Calculated properties

DFT-LDA run on Al6AsInP6 in R3m (remark: doubtful: it includes the strain energy of another functional's geometry) finished: E_form = -0.51 eV atom⁻¹
r2SCAN meta-GGA run on CMo3NTi in Imm2 finished: a-axis lattice constant = 4.248 angstrom, unit-cell parameter b = 4.276 angstrom, c lattice constant = 7.992 angstrom, crystal density = 8.275 g/cc, average nearest-neighbour interatomic distance = 2.086 angstrom
DFT (PBEsol) run on HgSe3Zn2 in C2 finished: isotropic aggregate V_S = 1.875 km/s, Θ_D (elastic) = 222.8 K
r2SCAN meta-GGA run on MgCoGe in P4/nmm finished: lowest zone-center optical phonon frequency (negative if imaginary) = 147.2 1/cm
AM05 run on Mg2Si in Fm-3m, +1% biaxial strain in the (111) plane finished: E(ε) − E(0) = 1.568 meV atom⁻¹, average in-plane normal stress (+ tensile, − compressive) = 1.261 GPa
M11-L run on NbPd2P2 in P-3m1 finished: electronic DOS in a window of about ±0.2 eV centered on the Fermi energy = 0.556 states/eV per atom
TM run on AuCdZr2 in P4mm finished: V/N = 20.4 Å^3/atom
LMBJ run on O3PdSr in P63mc (remark: doubtful) finished: conduction-band effective mass = 3.34 m₀
DFT-LDA run on Ag5ScSi in P4/mmm finished: E_form = 0.00 eV atom⁻¹
DFT (PBEsol) run on GaMg2Zr in I4/mmm, cell parameters taken from ZrIn2Ga (remark: without LO-TO splitting) finished: highest phonon wavenumber at q = 0 (without LO–TO splitting) = 297 1/cm
HSE06 hybrid DFT run on AlGa3P2Sb2 in Pm finished: average distance from Al to its 4 nearest neighbors = 2.501 angstrom, average distance from Ga to its 4 nearest neighbors = 2.522 angstrom
r2SCAN meta-GGA run on Ir2RhV in P4/mmm, -1% (110) biaxial strain finished: electronic DOS in a window of about ±0.2 eV centered on the Fermi energy = 0.470 states/eV per atom, mean Fermi speed = 5.380 10⁵ m/s, E(ε) − E(0) = 6.210 meV atom⁻¹, average in-plane normal stress (+ tensile, − compressive) = -7.423 GPa
r2SCAN meta-GGA run on Mg4O5Zn in R3m (remark: without LO-TO splitting) finished: highest phonon wavenumber at q = 0 (without LO–TO splitting) = 680 1/cm
r2SCAN+rVV10 run on tin monosulfide in P63mc finished: lowest zone-center optical phonon frequency (negative if imaginary) = 22.45 1/cm
DFT (PBEsol) run on InKMoO8W in P3m1 finished: isotropic aggregate V_S = 1.913 km/s, Θ_D (elastic) = 242.8 K
DFT (PBEsol) run on AuH2I4Rb in I222 (remark: without LO-TO splitting) finished: highest phonon wavenumber at q = 0 (without LO–TO splitting) = 823 1/cm
DFT (PBEsol) run on FH2K2Rb in I4/mmm finished: K_0 = 19 GPa
HSE06 hybrid DFT run on ZrTaV2Ge2 in P4mm finished: electronic DOS in a window of about ±0.2 eV centered on the Fermi energy = 0.290 states/eV per atom
r2SCAN meta-GGA run on AgCd2Zr in P4/mmm finished: electronic DOS in a window of about ±0.2 eV centered on the Fermi energy = 0.932 states/eV per atom, mean Fermi speed = 3.903 10⁵ m/s, isotropically averaged Drude plasma energy = 4.806 eV, in-plane Drude plasma frequency = 5.148 eV, Drude plasma frequency for light polarized along c = 4.034 eV, ⟨ρλ⟩ (orientational average) = 9.817 10⁻¹⁶ Ω m²
HISS+SOC run on AgGa3La2 in P3m1 finished: theoretical band gap = 0.00 eV
SOGGA11 run on Ba2S3Sr in Immm (remark: without LO-TO splitting) finished: highest phonon wavenumber at q = 0 (without LO–TO splitting) = 183 1/cm
r2SCAN meta-GGA run on Pb3SeTe3Zn in Pm, cell parameters taken from Hg3ZnSeTe3 finished: electronic DOS in a window of about ±0.2 eV centered on the Fermi energy = 0.124 states/eV per atom
rVV10 run on cooperite (platinum(II) sulfide), uniaxial strain ∥ [100]: -1% finished: V/N = 19.4 Å^3/atom; vs measured: unstrained PtS (P42/mmc): volume = 18.36 Å³/atom (diffraction)
HSE06 hybrid DFT run on BaSrBiVO6 in R3 finished: lowest zone-center optical phonon frequency (negative if imaginary) = 96.13 1/cm
r2SCAN-L run on C3Ga4 in R-3m finished: V/N = 12.5 Å^3/atom
DFT (PBEsol) run on Cd4SSe2Te in I-42m finished: theoretical band gap = 0.56 eV
r2SCAN meta-GGA run on MoO8V2 in Cmm2, -1% (001) biaxial strain finished: V/N = 13.2 Å^3/atom; vs measured: unstrained MoO8V2 (Cmm2): volume = 13.18 Å³/atom (diffraction)
DFT (PBEsol) run on Mg3O4Zn in Pmm2, +1.5% (001) biaxial strain finished: E(ε) − E(0) = 2.513 meV atom⁻¹, average in-plane normal stress (+ tensile, − compressive) = 2.519 GPa
DFT (PBEsol) run on tantalum phosphide in I41md, uniaxial strain ∥ [110]: -2.4% (remark: without LO-TO splitting) finished: highest phonon wavenumber at q = 0 (without LO–TO splitting) = 413 1/cm; vs measured: unstrained TaP (I41md): highest zone-centre phonon = 411 cm⁻¹ (single crystal, Raman at room temperature)
r2SCAN meta-GGA run on Al2CS in P-4m2, P = 1.5 GPa finished: V/N = 15.0 Å^3/atom
DFT (PBEsol) run on Au3Mn2Nb3Ti3Zr in Cmm2 finished: E_form = -0.17 eV atom⁻¹
DSH run on Ba2H6Zn in P-3m1 finished: theoretical lowest direct bandgap = 3.442 eV